Calculated properties

According to r²SCAN, tetragonal Zr$_3$RhNi$_2$ in P4/mmm, No. 123 has a V/N of 17 Å3/atom.
According to LDA, tetragonal Nb$_5$Fe in P4/mmm, No. 123 has a V/N of 16 Å3/atom.
At the PET-MAD-S 1.6 (machine-learned potential) level, tetragonal ordered Mg$_{0.5}$Zn$_{0.5}$O in P$\bar{4}$m2, No. 115 (-1% uniaxial strain along [001]) shows a V/N of 12 Å3/atom.
According to SevenNet-0 (machine-learned potential), ZrTaRu2 in P4/mmm has a V/N of 17 Å3/atom.
According to optB88-vdW, tetragonal TaRhNiCu in I$\bar{4}$m2, No. 119 has a V/N of 14 Å3/atom.
According to r²SCAN, Ir3Rh in P4/mmm has a V/N of 14 Å3/atom.
At the AM05 level, monoclinic AgSe in C2/m, No. 12 shows a V/N of 21 Å3/atom.
According to SCAN+rVV10, tetragonal ditungsten boride in I4/mcm, No. 140 has a V/N of 12 Å3/atom. Experiment gives it a volume of 12.26 Å³/atom (diffraction).
At the PET-OMAD-S (machine-learned potential) level, hexagonal HfGe in P6$_3$/mmc, No. 194 (started as wurtzite) shows a V/N of 24 Å3/atom.
At the PET-OMat-S+D3(BJ) (machine-learned potential) level, tetragonal lead tetrafluoride in I4/mmm, No. 139 (+1.5% biaxial strain in the (001) plane) shows a V/N of 16 Å3/atom. Measurements on unstrained PbF4 (I4/mmm) find a volume of 14.48 Å³/atom (diffraction).
At the r²SCAN level, tetragonal Pd$_5$Ag$_4$ in I4/mmm, No. 139 shows a V/N of 16 Å3/atom.
According to PBEsol, HfPtCuIn in F-43m has a V/N of 17 Å3/atom.